compound	space group	case	method	remark	result	experiment
Al2As3Ga2Sb	Fmm2, orthorhombic	+1.8% shear strain between [001] and [010]	HSE06@PBE	-	calculated smallest direct gap 1.335 eV	-
TaN	P63mc	-	r2SCAN meta-GGA	-	elastic constant C13 215.0 GPa; elastic constant C33 549.1 GPa; elastic constant C44 57.32 GPa; Poisson's ratio (Hill average) 0.364; longitudinal speed of sound in a polycrystal 5.427 km/s; transverse speed of sound in a polycrystal 2.513 km/s	-
CeCu2LaSn2	P-3m1, trigonal	-1.5% biaxial strain in the (11-20) plane	MACE-MPA-0 (machine-learned potential)	-	energy relative to the unstrained cell 3.992 meV/atom; mean in-plane stress, positive in tension -1.803 GPa	-
Mo3S5Se3W	Cm, monoclinic	-0.75% biaxial strain in the (100) plane	PET-MAD-S 1.6+D3(BJ) (machine-learned potential)	-	energy relative to the unstrained cell 1.723 meV/atom; mean in-plane stress, positive in tension -2.001 GPa	-
wurtzite MgSe	P63mc	+4.5% biaxial strain in the (11-20) plane	AM05	-	calculated smallest direct gap 2.188 eV	unstrained MgSe (zinc blende, F-43m): band gap 4.05 eV (300 K)
tricesium antimonide (Cs3Sb)	Fm-3m, cubic	at 2 GPa	r2SCAN meta-GGA	-	mean electron mass 0.39 electron masses	-
In5AlAs4N2	Pmm2	-	HSE06 hybrid DFT	-	calculated band gap 0.00 eV	-
rock-salt strontium monoselenide	Fm-3m, cubic	at 8 GPa	r2SCAN meta-GGA	-	volume 27.1 Å³ per atom	SrSe (Fm-3m) at ambient pressure: volume 30.23 Å³/atom (diffraction)
Cd2MgS4Zn	P3m1, trigonal	on the lattice of MgCd2ZnSe4	GGA-PBEsol	doubtful	static permittivity 11.3	-
PbSnSeTe	P4/mmm	-3% biaxial strain in the (001) plane	vdW-DF2	-	volume 34.0 Å³ per atom	-
AlCuN2Rb	P-4m2, tetragonal	-	DFT-LDA	-	net moment 0.16 μB per atom	-
IrSn2	Fm-3m, cubic	at 2 GPa	GGA-PBEsol	-	lattice constant a 6.306 Å; density 11.38 g/cm³; mean distance to the nearest neighbour 2.731 Å; shortest distance from Sn to its first shell of neighbours 2.731 Å; longest distance from Sn to its first shell of neighbours 2.731 Å; change in volume -1.459 %	IrSn2 (fluorite, Fm-3m) at ambient pressure: a = 6.34 Å (298 K)
defect chalcopyrite cadmium indium telluride	I-4, tetragonal	+0.8% uniaxial strain along [001]	DFT-LDA	-	mean electron mass 0.08 electron masses	unstrained CdIn2Te4 (I-4): electron mass 0.15 m_e (approximate, nearly independent of composition across the CdIn2Se4-CdIn2Te4 alloys, thermoelectric power)
Li2NbO6Ta	R3, rhombohedral	-	HSE06@PBE	-	calculated band gap 6.05 eV	-
InAl5	C2/m	+4.5% uniaxial strain along [001]	GGA-PBE	-	lattice constant a 5.148 Å; lattice constant b 8.804 Å; lattice constant c 5.227 Å; density 3.752 g/cm³; mean distance to the nearest neighbour 2.889 Å; shortest distance from Al to its first shell of neighbours 2.859 Å	-
CoFeNiPt	P4mm, tetragonal	-	r2SCAN meta-GGA	doubtful: it includes the strain energy of another functional's geometry	energy of formation -0.12 eV per atom	-